{"compound": "cubic perovskite KMgF3", "space_group": "Pm-3m", "method": "GW (G₀W₀@PBE)", "calculated band-gap energy [eV]": 11.09}
{"compound": "PbSb2O6-type CaSb2O6", "space_group": "P-31m", "method": "HSE06@PBE", "calculated band-gap energy [eV]": 4.64, "experiment": "band gap 5.0 eV (powder, optical)"}
{"compound": "Rb3TaO8", "space_group": "I-42m", "system": "uniaxial strain ε = +2.4% along [100]", "method": "HSE06@PBE", "calculated band-gap energy [eV]": 5.85}
{"compound": "Zn3S2Se", "space_group": "P3m1", "method": "HSE06", "calculated band-gap energy [eV]": 2.73}
{"compound": "Sc2CS", "space_group": "P3m1", "system": "-2.25% isotropic strain within the (0001) plane", "method": "LDA", "calculated band-gap energy [eV]": 1.07}
{"compound": "WMoTe4", "space_group": "P-6m2", "system": "at 2 GPa", "method": "HSE06", "calculated band-gap energy [eV]": 0.95}
{"compound": "LaFeNi4", "space_group": "P-6m2", "method": "PBE", "calculated band-gap energy [eV]": 0.00}
{"compound": "GeTiO4", "space_group": "Cmmm", "method": "HSE06", "calculated band-gap energy [eV]": 2.76}
{"compound": "TiYO3", "space_group": "P3m1", "method": "revPBE", "calculated band-gap energy [eV]": 0.00, "experiment": "TiYO3 (Pnma): band gap 0.6 eV (single crystal, 4 K, absorption onset)"}
{"compound": "ordered Ta0.5Nb0.5P", "space_group": "P-3m1", "method": "PBEsol", "calculated band-gap energy [eV]": 0.00}
{"compound": "W2TeO9", "space_group": "Cmmm", "method": "HSE06@PBE", "calculated band-gap energy [eV]": 2.26}
{"compound": "In4TeSe2S", "system": "sheet", "method": "WC", "calculated band-gap energy [eV]": 1.27}